Relaxed structures from a DFT study of B on O's site in SrBi2Ta2O9 (Cmc21)

They can include metastable forms and reference structures, such as a clean host or a free molecule. Learned potentials proposed many of the starting structures, and made any amorphous part.

A periodic cell (BBi16O71Sr8Ta16, charge +4, atomic moments summing to 0.6 μB), relaxed in r2SCAN with forces of up to 0.70 eV/Å left:
112
Lattice="0 0 -11.1166 0 11.1055 -5.5583 12.5713 -2.7764 0" pbc="T T T"
O 10.526 8.369 -15.438
O 1.688 8.478 -15.355
O 6.323 8.349 -15.103
O 3.96 7.335 -14.158
O 8.606 4.473 -14.129
Ta 2.086 7.064 -14.086
Ta 10.449 4.143 -13.984
O 0.016 6.715 -14.024
Sr 12.461 6.848 -13.955
Bi 7.546 6.734 -13.464
Bi 5.025 9.475 -13.531
O 2.26 5.432 -12.899
O 10.466 2.711 -12.654
O 10.458 8.285 -12.686
O 10.794 5.51 -12.61
O 1.74 8.213 -12.562
O 1.867 2.714 -12.522
O 6.313 2.658 -12.372
O 6.272 5.396 -12.322
O 6.299 8.211 -12.313
Ta 1.933 4.378 -11.429
Sr 12.536 -1.407 -11.296
O 0.064 4.412 -11.336
O 8.594 6.596 -11.274
O 0.034 9.946 -11.344
O 8.558 1.049 -11.228
Ta 10.359 1.357 -11.197
Sr 12.484 4.235 -11.178
Ta 10.434 6.939 -11.205
O 3.957 9.255 -11.244
Ta 2.099 9.65 -11.15
Bi 5.226 1.338 -10.973
Bi 7.524 -1.358 -10.782
O 3.807 3.701 -10.695
Bi 7.498 4.261 -10.73
Bi 4.986 7.119 -10.722
O 2.078 5.752 -10.078
O 2.237 0.198 -9.997
O 10.53 2.803 -9.887
O 10.515 8.377 -9.883
O 10.913 0.002 -9.836
B 3.149 2.944 -9.804
O 10.863 5.598 -9.827
O 1.674 8.417 -9.76
O 1.798 2.908 -9.722
O 6.272 0.001 -9.587
O 6.274 2.751 -9.548
O 6.246 5.571 -9.483
O 6.315 8.379 -9.544
O 3.948 7.332 -8.553
O 8.55 -1.091 -8.521
O 8.61 4.508 -8.518
O 0.026 6.711 -8.465
Ta 10.353 -1.378 -8.44
O 0.073 1.076 -8.434
Sr 12.518 1.442 -8.37
Ta 10.451 4.189 -8.43
Ta 2.078 6.938 -8.414
Sr 12.548 6.985 -8.396
Ta 1.9 1.208 -8.341
Bi 7.498 1.232 -8.007
Bi 7.574 6.802 -8.003
Bi 5.007 9.473 -8.013
Bi 5.145 4.114 -7.93
O 2.158 5.364 -7.28
O 2.306 -0.21 -7.229
O 10.863 -0.06 -7.086
O 10.482 2.731 -7.118
O 10.865 5.532 -7.055
O 10.474 8.298 -7.105
O 1.922 2.598 -7.025
O 1.747 8.237 -6.997
O 6.24 -0.094 -6.792
O 6.307 2.677 -6.79
O 6.318 5.501 -6.757
O 6.323 8.251 -6.771
O 8.607 1.005 -5.763
O 0.041 4.32 -5.777
Ta 10.442 1.355 -5.681
O 4.01 3.863 -5.658
Sr 12.537 4.135 -5.655
Ta 2.155 4.173 -5.653
O 8.618 6.587 -5.732
O 3.968 9.328 -5.743
Ta 2.126 9.745 -5.704
O 0.036 9.977 -5.716
Ta 10.471 6.919 -5.649
Sr 12.534 -1.382 -5.549
Bi 7.516 -1.232 -5.252
Bi 5.028 1.542 -5.196
Bi 7.621 4.352 -5.196
Bi 5.009 7.1 -5.187
O 2.087 5.718 -4.488
O 2.095 0.121 -4.435
O 10.838 0.014 -4.289
O 10.519 2.775 -4.333
O 10.851 5.551 -4.286
O 1.74 2.874 -4.233
O 6.274 0.077 -4.011
O 6.362 2.832 -4.011
O 6.255 5.56 -3.97
O 8.596 -1.023 -2.962
Sr 12.496 1.397 -2.97
O 3.996 1.725 -3.038
Ta 10.44 -1.366 -2.866
O 0.027 1.226 -2.876
Ta 2.144 1.423 -2.904
Bi 5.146 4.014 -2.602
Bi 7.58 1.172 -2.526
O 2.143 -0.105 -1.659
O 10.828 -0.002 -1.486
O 6.309 -0.095 -1.232

A periodic cell (BBi16O71Sr8Ta16, charge -3), relaxed in r2SCAN with forces of up to 0.27 eV/Å left:
112
Lattice="0 0 -11.1166 0 11.1055 -5.5583 12.5713 -2.7764 0" pbc="T T T"
O 10.506 8.425 -15.549
O 1.661 8.338 -15.409
O 6.234 8.406 -15.163
O 12.525 3.89 -14.068
O 8.639 4.613 -14.078
O 3.95 7.282 -14.115
Ta 10.483 4.176 -14.003
Ta 2.109 6.944 -14.042
Sr 0.055 9.753 -14.002
Bi 5.002 9.55 -13.58
Bi 5.045 3.98 -13.496
Bi 7.558 6.758 -13.511
O 10.386 2.66 -12.777
O 2.056 5.462 -12.77
O 10.486 8.226 -12.785
O 1.699 2.674 -12.573
O 10.894 5.485 -12.613
O 1.702 8.279 -12.637
O 6.406 2.81 -12.361
O 6.258 5.513 -12.302
O 6.316 8.262 -12.345
O 8.643 6.595 -11.378
O 8.6 0.964 -11.303
O 12.516 1.645 -11.332
O 3.932 3.847 -11.342
O 3.957 9.341 -11.28
O -0.001 9.972 -11.314
Sr 0.054 1.379 -11.157
Ta 10.455 1.376 -11.232
Ta 2.092 4.156 -11.225
Sr 0.024 6.936 -11.225
Ta 10.49 6.935 -11.244
Ta 2.119 9.718 -11.25
Bi 7.481 -1.213 -10.752
Bi 5.075 7.109 -10.799
Bi 7.506 4.253 -10.732
Bi 4.61 1.312 -10.536
B 2.643 0.214 -10.13
O 10.355 2.871 -10.001
O 2.083 5.689 -10.026
O 10.472 8.417 -9.988
O 10.877 5.612 -9.855
O 1.68 8.396 -9.859
O 10.877 0.071 -9.826
O 1.68 2.97 -9.766
O 6.302 5.679 -9.569
O 6.322 8.407 -9.58
O 6.198 0.002 -9.458
O 6.444 2.936 -9.352
O 8.636 -1.056 -8.569
O 12.517 3.849 -8.613
O 3.945 7.299 -8.551
Ta 10.483 -1.372 -8.457
O 0.041 1.163 -8.522
Ta 2.186 1.385 -8.479
Ta 10.494 4.173 -8.46
O 8.661 4.623 -8.515
Ta 2.094 6.951 -8.48
Sr 0.009 9.745 -8.453
Sr 0.002 4.151 -8.384
O 4.009 2.014 -8.296
Bi 7.483 1.267 -7.982
Bi 5.095 4.025 -7.995
Bi 7.613 6.76 -7.997
Bi 4.998 9.474 -7.994
O 10.417 2.669 -7.217
O 2.08 5.479 -7.19
O 1.532 8.208 -7.166
O 10.485 8.208 -7.222
O 2.119 -0.06 -7.144
O 10.923 5.478 -7.057
O 10.857 -0.074 -7.044
O 1.615 2.795 -6.98
O 6.206 -0.045 -6.757
O 6.371 5.473 -6.755
O 6.328 8.198 -6.807
O 6.337 2.719 -6.695
O 3.899 8.98 -6.008
O 8.605 1.002 -5.766
O 8.672 6.574 -5.772
Sr 0.03 1.39 -5.65
Ta 10.458 1.388 -5.664
O 12.501 1.662 -5.686
O 3.976 3.848 -5.717
Ta 2.127 4.129 -5.691
Ta 10.518 6.929 -5.677
Ta 2.132 9.663 -5.705
O 0.04 9.975 -5.729
Sr 0.017 6.915 -5.641
Bi 5.049 7.042 -5.267
Bi 7.516 -1.183 -5.203
Bi 5.042 1.57 -5.208
Bi 7.572 4.322 -5.157
O 2.112 0.123 -4.454
O 10.369 2.895 -4.431
O 2.055 5.643 -4.407
O 10.837 0.064 -4.265
O 10.9 5.612 -4.281
O 1.714 2.857 -4.247
O 6.251 0.098 -4.002
O 6.321 2.844 -3.981
O 6.301 5.609 -3.97
O 12.566 -1.607 -2.987
O 8.612 -1.08 -3
Ta 10.463 -1.376 -2.893
Ta 2.113 1.368 -2.894
O 3.959 1.765 -2.946
Sr 0.021 4.147 -2.868
Bi 7.46 1.232 -2.338
O 2.094 -0.209 -1.805
O 10.849 -0.085 -1.487
O 6.191 -0.135 -1.194

A periodic cell (BBi16O71Sr8Ta16, charge -1), relaxed in r2SCAN with forces of up to 0.45 eV/Å left:
112
Lattice="0 0 -11.1166 0 11.1055 -5.5583 12.5713 -2.7764 0" pbc="T T T"
O 3.725 9.902 -16.249
O 10.393 8.394 -15.532
O 6.285 8.407 -15.133
O 12.518 3.883 -14.053
O 8.614 4.553 -14.145
Ta 2.089 6.908 -14.067
O 3.926 7.291 -14.138
Ta 10.467 4.159 -14.034
Sr 0.001 9.695 -13.984
Bi 5.004 9.582 -13.57
Bi 5.044 3.967 -13.502
Bi 7.557 6.785 -13.489
O 10.504 8.243 -12.757
O 1.682 2.746 -12.674
O 10.384 2.689 -12.747
O 2.068 5.494 -12.719
O 1.707 8.282 -12.669
O 10.851 5.483 -12.644
O 6.401 2.79 -12.356
O 6.256 5.49 -12.323
O 6.349 8.253 -12.297
O 8.621 6.585 -11.386
Sr 12.542 -1.337 -11.265
O 8.592 1.005 -11.321
O 12.523 1.615 -11.314
O 3.953 3.822 -11.336
Ta 2.093 4.111 -11.266
Sr 0.01 6.917 -11.257
Ta 10.477 6.919 -11.256
O 12.553 7.139 -11.281
O 3.968 9.341 -11.277
Ta 2.116 9.687 -11.27
Ta 10.453 1.387 -11.241
Bi 7.485 -1.206 -10.767
Bi 5.039 7.125 -10.802
Bi 7.52 4.314 -10.745
Bi 4.833 1.542 -10.515
O 10.408 2.85 -9.951
O 10.457 8.358 -9.954
B 3.105 -0.231 -9.858
O 10.863 0.04 -9.863
O 1.717 2.771 -9.933
O 2.054 5.564 -9.939
O 10.856 5.568 -9.874
O 1.673 8.308 -9.878
O 6.314 5.727 -9.581
O 6.285 8.46 -9.556
O 6.231 0.06 -9.478
O 6.342 2.957 -9.445
O 0.065 1.084 -8.623
Ta 2.223 1.24 -8.615
Sr 12.554 6.956 -8.559
O 3.95 7.268 -8.606
Ta 10.48 -1.386 -8.489
O 8.64 -1.009 -8.521
O 12.552 3.904 -8.49
Sr 0.069 4.107 -8.468
Ta 10.474 4.181 -8.453
O 8.641 4.63 -8.467
Ta 2.121 6.909 -8.522
O 4.033 2.059 -8.408
Bi 5.101 9.648 -8.127
Bi 7.538 1.258 -7.96
Bi 5.012 4.037 -7.97
Bi 7.515 6.809 -7.982
O 10.432 2.694 -7.181
O 10.476 8.232 -7.181
O 10.91 -0.072 -7.097
O 2.074 -0.047 -7.056
O 1.746 2.727 -7.092
O 2.105 5.495 -7.149
O 10.928 5.531 -7.062
O 1.752 8.283 -7.098
O 6.239 -0.029 -6.757
O 6.22 8.31 -6.778
O 6.323 2.748 -6.731
O 6.278 5.56 -6.699
O 8.621 0.971 -5.804
O 12.547 1.581 -5.752
Ta 2.118 4.069 -5.754
Sr 0.066 1.346 -5.745
Ta 10.485 1.341 -5.704
O 3.987 3.814 -5.715
Sr 12.554 4.049 -5.698
O 8.582 6.585 -5.743
Ta 10.4 6.917 -5.682
Ta 1.845 9.661 -5.737
O 12.552 7.282 -5.615
Bi 7.553 -1.186 -5.233
Bi 5.021 1.599 -5.223
Bi 7.539 4.314 -5.186
Bi 5.084 7.021 -5.188
O 10.448 2.814 -4.415
O 2.048 5.55 -4.374
O 1.581 8.269 -4.353
O 2.08 -0.022 -4.308
O 10.848 0.008 -4.319
O 1.703 2.76 -4.322
O 10.872 5.581 -4.324
O 6.227 0.05 -3.983
O 6.318 2.835 -3.999
O 6.243 5.619 -3.991
O 12.546 -1.626 -2.974
O 8.607 -1.069 -3.021
O 3.946 1.724 -2.976
Ta 10.456 -1.387 -2.915
Ta 2.093 1.377 -2.931
Sr 0.006 4.145 -2.927
Bi 7.536 1.273 -2.341
O 2.01 -0.058 -1.573
O 10.821 -0.048 -1.529
O 6.259 -0.095 -1.244

A periodic cell (BBi16O71Sr8Ta16, charge +1), relaxed in r2SCAN with forces of up to 0.30 eV/Å left:
112
Lattice="0 0 -11.1166 0 11.1055 -5.5583 12.5713 -2.7764 0" pbc="T T T"
O 3.695 10.004 -16.229
O 1.632 8.334 -15.454
O 10.433 8.383 -15.509
O 6.29 8.398 -15.132
O 12.548 3.891 -14.085
O 8.615 4.536 -14.115
O 3.92 7.322 -14.099
Ta 10.466 4.165 -14.026
Ta 2.089 6.915 -14.037
Sr 12.532 6.949 -13.984
Bi 5.042 3.972 -13.502
Bi 7.564 6.765 -13.507
Bi 5.059 9.546 -13.52
O 2.094 5.436 -12.769
O 10.449 2.698 -12.729
O 1.673 8.253 -12.653
O 10.479 8.252 -12.744
O 10.863 5.494 -12.646
O 6.341 2.729 -12.311
O 6.27 5.472 -12.329
O 6.347 8.245 -12.313
O 8.619 6.575 -11.367
O 8.59 1.017 -11.329
O 12.555 1.575 -11.29
O 3.955 3.811 -11.331
Ta 2.095 4.097 -11.297
Ta 10.47 6.922 -11.257
O 3.952 9.322 -11.334
Ta 2.101 9.655 -11.268
O 0.001 9.955 -11.316
Sr 12.51 -1.358 -11.243
Ta 10.44 1.376 -11.236
Sr 12.546 4.116 -11.247
Bi 7.485 -1.208 -10.768
Bi 5.045 7.101 -10.796
Bi 7.559 4.365 -10.733
Bi 4.999 1.64 -10.551
B 3.057 -0.139 -9.977
O 2.071 5.558 -9.988
O 10.844 0.033 -9.859
O 1.761 2.692 -9.94
O 10.423 2.837 -9.944
O 10.868 5.566 -9.884
O 1.69 8.331 -9.893
O 10.464 8.353 -9.942
O 6.32 5.728 -9.574
O 6.284 8.454 -9.563
O 6.262 0.095 -9.497
O 6.364 2.958 -9.453
O 0.047 1.139 -8.562
Sr 12.521 6.948 -8.559
O 3.936 7.273 -8.621
Ta 10.45 -1.379 -8.473
O 8.612 -1.013 -8.517
Ta 2.174 1.364 -8.499
O 12.565 3.902 -8.517
Sr 0.019 4.116 -8.458
Ta 10.469 4.179 -8.454
O 8.637 4.621 -8.503
Ta 2.117 6.861 -8.536
O 4.024 2.071 -8.377
Bi 5.104 9.644 -8.138
Bi 7.501 6.823 -7.979
Bi 7.553 1.244 -7.938
Bi 5.008 4.026 -7.932
O 2.151 -0.142 -7.277
O 10.446 2.707 -7.166
O 2.122 5.447 -7.202
O 10.467 8.238 -7.167
O 10.871 -0.056 -7.087
O 1.742 2.711 -7.065
O 10.902 5.53 -7.065
O 1.724 8.246 -7.128
O 6.21 8.313 -6.776
O 6.261 -0.043 -6.742
O 6.337 2.753 -6.718
O 6.279 5.565 -6.681
O 8.608 0.992 -5.765
Ta 1.806 9.6 -5.776
Ta 10.466 1.347 -5.687
Sr 0.004 1.376 -5.694
O 12.56 1.579 -5.75
O 3.981 3.819 -5.713
Sr 12.515 4.045 -5.68
Ta 2.116 4.11 -5.693
O 8.561 6.607 -5.716
Ta 10.378 6.915 -5.677
O 12.547 7.257 -5.662
Bi 7.556 -1.189 -5.213
Bi 5.033 1.589 -5.216
Bi 7.538 4.294 -5.189
Bi 5.093 7.001 -5.195
O 2.101 0.041 -4.432
O 10.456 2.815 -4.399
O 2.08 5.62 -4.429
O 10.842 0.007 -4.309
O 1.709 2.799 -4.3
O 10.865 5.578 -4.324
O 6.23 0.05 -3.972
O 6.321 2.838 -3.974
O 6.247 5.608 -3.981
O 12.56 -1.641 -2.982
O 8.599 -1.069 -3.001
O 3.94 1.714 -2.993
Ta 10.445 -1.39 -2.902
Ta 2.093 1.363 -2.93
Sr 12.547 1.365 -2.905
Bi 7.522 1.257 -2.356
O 2.06 -0.105 -1.615
O 10.827 -0.052 -1.525
O 1.69 2.705 -1.546
O 6.228 -0.081 -1.221

A periodic cell (BBi16O71Sr8Ta16, charge +1, atomic moments summing to 1.3 μB), relaxed in r2SCAN with forces of up to 0.56 eV/Å left:
112
Lattice="0 0 -11.1166 0 11.1055 -5.5583 12.5713 -2.7764 0" pbc="T T T"
O 3.699 10.021 -16.164
O 1.643 8.325 -15.461
O 10.435 8.377 -15.505
O 6.283 8.403 -15.133
O 12.536 3.909 -14.081
O 8.61 4.543 -14.147
O 3.935 7.309 -14.099
Ta 10.463 4.163 -14.034
Ta 2.095 6.93 -14.041
Sr 12.538 6.926 -13.978
Bi 5.044 3.98 -13.527
Bi 7.568 6.756 -13.515
Bi 5.055 9.525 -13.507
O 1.682 2.734 -12.664
O 10.426 2.708 -12.73
O 2.074 5.493 -12.717
O 10.843 5.499 -12.652
O 1.684 8.288 -12.66
O 10.508 8.26 -12.738
O 6.337 2.708 -12.335
O 6.283 5.454 -12.342
O 6.346 8.23 -12.312
O 8.594 1.006 -11.35
O 3.964 3.806 -11.35
O 8.61 6.578 -11.369
Sr 12.52 -1.33 -11.262
O 12.539 1.593 -11.292
Ta 2.098 4.102 -11.286
Sr 12.56 4.131 -11.261
Ta 10.469 6.923 -11.254
O 12.553 7.149 -11.278
O 3.962 9.314 -11.299
Ta 2.107 9.674 -11.263
Ta 10.445 1.386 -11.24
Bi 7.483 -1.22 -10.785
Bi 5.032 7.1 -10.792
Bi 5.051 1.651 -10.71
Bi 7.573 4.378 -10.733
B 3.074 -0.193 -9.858
O 10.843 0.03 -9.861
O 1.747 2.751 -9.917
O 10.415 2.835 -9.935
O 2.072 5.548 -9.945
O 10.844 5.561 -9.883
O 1.676 8.315 -9.879
O 10.453 8.353 -9.934
O 6.308 5.707 -9.573
O 6.289 8.441 -9.565
O 6.267 0.099 -9.536
O 6.339 2.929 -9.514
O 0.093 1.099 -8.619
Sr 12.522 6.953 -8.581
O 3.941 7.286 -8.616
Ta 10.451 -1.378 -8.481
O 8.619 -1.028 -8.502
Ta 2.154 1.381 -8.478
O 12.555 3.917 -8.503
Sr 0.023 4.144 -8.477
Ta 10.469 4.181 -8.451
O 8.627 4.613 -8.501
Ta 2.113 6.882 -8.549
O 3.997 1.985 -8.386
Bi 5.099 9.63 -8.162
Bi 7.543 1.226 -7.973
Bi 4.992 3.981 -7.956
Bi 7.489 6.804 -7.978
O 10.447 2.706 -7.164
O 2.106 5.493 -7.156
O 10.464 8.249 -7.158
O 2.1 -0.052 -7.098
O 10.917 -0.064 -7.101
O 1.697 2.742 -7.074
O 10.902 5.54 -7.065
O 1.726 8.269 -7.106
O 6.276 -0.066 -6.758
O 6.328 2.725 -6.754
O 6.203 8.315 -6.776
O 6.25 5.542 -6.706
O 8.626 0.958 -5.786
Ta 1.813 9.62 -5.804
Ta 10.48 1.342 -5.694
Sr 0.023 1.355 -5.692
O 12.558 1.592 -5.728
O 3.968 3.786 -5.748
Ta 2.104 4.125 -5.711
Sr 12.527 4.055 -5.681
O 8.557 6.598 -5.724
Ta 10.373 6.918 -5.68
O 12.569 7.27 -5.646
Bi 7.57 -1.193 -5.233
Bi 5.027 1.584 -5.224
Bi 7.534 4.296 -5.203
Bi 5.088 7.002 -5.191
O 10.446 2.806 -4.399
O 2.082 5.585 -4.377
O 2.085 -0.016 -4.319
O 10.856 -0.001 -4.315
O 1.708 2.779 -4.306
O 10.867 5.581 -4.331
O 6.243 0.041 -3.984
O 6.317 2.84 -4
O 6.247 5.61 -3.996
O 12.556 -1.64 -2.954
O 8.603 -1.035 -2.994
O 3.951 1.73 -2.995
Ta 10.454 -1.383 -2.901
Ta 2.097 1.387 -2.938
Sr 12.565 1.379 -2.913
Bi 7.555 1.227 -2.387
O 2.079 -0.05 -1.537
O 10.832 -0.038 -1.53
O 6.237 -0.08 -1.237

A periodic cell (BBi16O71Sr8Ta16, charge +3), relaxed in r2SCAN with forces of up to 0.26 eV/Å left:
112
Lattice="0 0 -11.1166 0 11.1055 -5.5583 12.5713 -2.7764 0" pbc="T T T"
O 3.744 10.152 -16.17
O 10.351 8.371 -15.465
O 1.709 8.352 -15.426
O 6.335 8.404 -15.144
O 8.603 4.503 -14.171
O 12.556 3.956 -14.087
O 3.96 7.284 -14.089
Ta 10.467 4.162 -14.019
Sr 12.494 6.877 -13.952
Ta 2.106 6.963 -13.99
Bi 5.068 4.006 -13.558
Bi 7.598 6.764 -13.491
Bi 5.103 9.521 -13.548
O 10.484 2.731 -12.693
O 2.053 5.511 -12.685
O 10.483 8.271 -12.702
O 1.686 2.752 -12.639
O 10.814 5.504 -12.633
O 1.697 8.305 -12.632
O 6.437 2.742 -12.412
O 6.29 5.468 -12.335
O 6.364 8.243 -12.319
O 8.6 1.05 -11.386
O 3.969 3.822 -11.411
Sr 12.485 -1.324 -11.288
Ta 2.126 4.128 -11.266
O 8.592 6.563 -11.324
O 3.95 9.336 -11.316
Ta 10.446 1.391 -11.216
O 12.559 1.563 -11.221
Sr 12.546 4.133 -11.222
Ta 10.458 6.924 -11.222
O 12.535 7.138 -11.235
Ta 2.101 9.681 -11.21
Bi 5.209 1.547 -10.982
Bi 7.533 -1.251 -10.847
Bi 7.553 4.36 -10.763
Bi 5.024 7.115 -10.803
O 1.802 2.735 -9.855
O 10.453 2.828 -9.887
O 2.103 5.557 -9.911
O 10.826 5.561 -9.851
O 1.693 8.332 -9.859
O 10.44 8.357 -9.901
B 3.088 -0.077 -9.798
O 10.787 0.011 -9.835
O 6.343 0.106 -9.644
O 6.276 2.864 -9.565
O 6.316 8.423 -9.59
O 6.247 5.632 -9.529
O 3.711 0.84 -8.992
O 0 1.069 -8.643
O 3.96 7.304 -8.624
Sr 12.526 1.458 -8.463
O 8.602 4.585 -8.469
O 0.02 6.747 -8.46
Ta 2.125 6.903 -8.497
Sr 12.528 6.951 -8.521
Ta 10.346 -1.374 -8.447
O 8.536 -1.047 -8.432
Ta 1.839 1.403 -8.403
Ta 10.446 4.206 -8.425
Bi 5.13 9.61 -8.192
Bi 7.513 1.263 -8.049
Bi 5.084 4.126 -8.008
Bi 7.517 6.814 -8.005
O 10.906 -0.065 -7.089
O 1.97 -0.034 -7.097
O 1.729 2.741 -7.09
O 10.482 2.727 -7.135
O 2.133 5.508 -7.133
O 1.82 8.323 -7.061
O 10.489 8.281 -7.116
O 10.892 5.559 -7.05
O 6.272 -0.046 -6.811
O 6.257 2.703 -6.839
O 6.223 5.519 -6.781
O 6.243 8.321 -6.78
O 8.619 0.997 -5.769
O 3.958 3.792 -5.757
O 8.541 6.587 -5.783
Ta 10.47 1.351 -5.687
Sr 12.53 4.091 -5.669
O 0.02 4.364 -5.733
Ta 10.36 6.93 -5.659
Ta 1.859 9.676 -5.723
Sr 12.538 -1.418 -5.585
Ta 2.115 4.181 -5.639
O 0.01 10.043 -5.591
Bi 7.574 -1.171 -5.303
Bi 5.027 1.596 -5.22
Bi 7.574 4.291 -5.186
Bi 5.093 7.03 -5.158
O 10.476 2.795 -4.367
O 2.106 0.006 -4.311
O 10.844 0.011 -4.297
O 1.725 2.788 -4.301
O 2.11 5.598 -4.343
O 10.838 5.584 -4.319
O 6.261 0.043 -4.024
O 6.333 2.838 -4.038
O 6.279 5.621 -4.024
O 12.56 -1.618 -2.95
O 8.596 -1.021 -2.966
O 3.964 1.749 -2.96
Ta 10.447 -1.372 -2.884
Ta 2.109 1.408 -2.897
Sr 12.55 1.4 -2.889
Bi 7.657 1.202 -2.488
O 2.059 -0.007 -1.505
O 10.83 -0.014 -1.521
O 6.313 -0.062 -1.296

A periodic cell (BBi16O71Sr8Ta16, charge -2, atomic moments summing to 0.6 μB), relaxed in r2SCAN with forces of up to 0.21 eV/Å left:
112
Lattice="0 0 -11.1166 0 11.1055 -5.5583 12.5713 -2.7764 0" pbc="T T T"
O 10.513 8.417 -15.535
O 1.69 8.392 -15.388
O 6.255 8.392 -15.145
O 12.544 3.898 -14.088
O 8.639 4.593 -14.065
O 3.948 7.29 -14.096
Ta 10.482 4.178 -14.003
Ta 2.106 6.939 -14.021
Sr 0.019 9.754 -14
Bi 5.049 3.989 -13.506
Bi 7.559 6.747 -13.515
Bi 5.014 9.529 -13.541
O 10.422 2.668 -12.767
O 2.068 5.451 -12.776
O 10.463 8.234 -12.773
O 1.697 2.675 -12.585
O 10.9 5.494 -12.618
O 1.682 8.272 -12.634
O 6.374 2.788 -12.353
O 6.258 5.508 -12.299
O 6.316 8.253 -12.337
O 8.643 6.581 -11.359
O 8.6 0.976 -11.305
O 12.531 1.63 -11.32
O 3.933 3.823 -11.335
O 3.946 9.326 -11.323
O 0.011 9.997 -11.334
Sr 0.024 1.374 -11.164
Ta 10.452 1.373 -11.232
Ta 2.092 4.14 -11.229
Sr 0.009 6.92 -11.224
Ta 10.483 6.935 -11.244
Ta 2.104 9.704 -11.249
Bi 5.068 7.09 -10.786
Bi 7.477 -1.223 -10.746
Bi 7.513 4.267 -10.722
Bi 4.744 1.385 -10.562
B 2.627 0.286 -10.213
O 10.376 2.865 -9.994
O 2.089 5.679 -10.028
O 10.474 8.411 -9.977
O 10.894 5.611 -9.861
O 1.679 8.398 -9.869
O 10.874 0.061 -9.832
O 1.69 2.935 -9.778
O 6.297 5.673 -9.559
O 6.311 8.407 -9.575
O 6.187 0.012 -9.465
O 6.424 2.928 -9.362
O 8.625 -1.043 -8.575
O 12.529 3.857 -8.603
O 3.938 7.307 -8.557
Ta 10.471 -1.37 -8.454
O 0.034 1.167 -8.493
Ta 10.494 4.176 -8.464
O 8.659 4.616 -8.538
Ta 2.093 6.938 -8.487
Sr 12.564 6.974 -8.458
Ta 2.181 1.404 -8.441
Sr 12.564 1.377 -8.4
O 4.031 1.961 -8.301
Bi 7.492 1.254 -7.954
Bi 5.089 4.015 -7.971
Bi 7.601 6.763 -7.989
Bi 4.997 9.476 -7.982
O 2.158 -0.106 -7.235
O 10.423 2.681 -7.209
O 2.085 5.49 -7.191
O 1.543 8.235 -7.184
O 10.491 8.222 -7.209
O 10.91 5.486 -7.063
O 10.847 -0.062 -7.049
O 1.64 2.814 -7.017
O 6.325 8.205 -6.798
O 6.217 -0.063 -6.747
O 6.34 2.717 -6.687
O 6.364 5.47 -6.748
O 3.901 8.98 -5.972
O 8.602 1.015 -5.769
O 8.662 6.581 -5.77
Sr 0.007 1.409 -5.652
Ta 10.454 1.393 -5.665
O 12.511 1.656 -5.695
O 3.969 3.843 -5.709
Ta 2.124 4.146 -5.678
Ta 10.506 6.928 -5.678
Ta 2.118 9.62 -5.726
O 0.034 9.96 -5.736
Sr 0.005 6.915 -5.646
Bi 7.516 -1.192 -5.185
Bi 5.038 1.563 -5.192
Bi 7.567 4.307 -5.162
Bi 5.056 7.037 -5.248
O 2.122 0.133 -4.487
O 10.382 2.889 -4.422
O 2.071 5.678 -4.43
O 10.83 0.062 -4.27
O 1.705 2.865 -4.26
O 10.89 5.606 -4.284
O 6.247 0.09 -3.987
O 6.32 2.843 -3.975
O 6.304 5.598 -3.961
O 8.608 -1.081 -2.986
O 0.001 1.168 -2.995
O 3.949 1.772 -2.971
Ta 10.458 -1.375 -2.894
Ta 2.104 1.373 -2.9
Sr 0.003 4.15 -2.867
Bi 7.455 1.236 -2.34
O 2.101 -0.186 -1.783
O 10.852 -0.078 -1.492
O 6.174 -0.114 -1.172
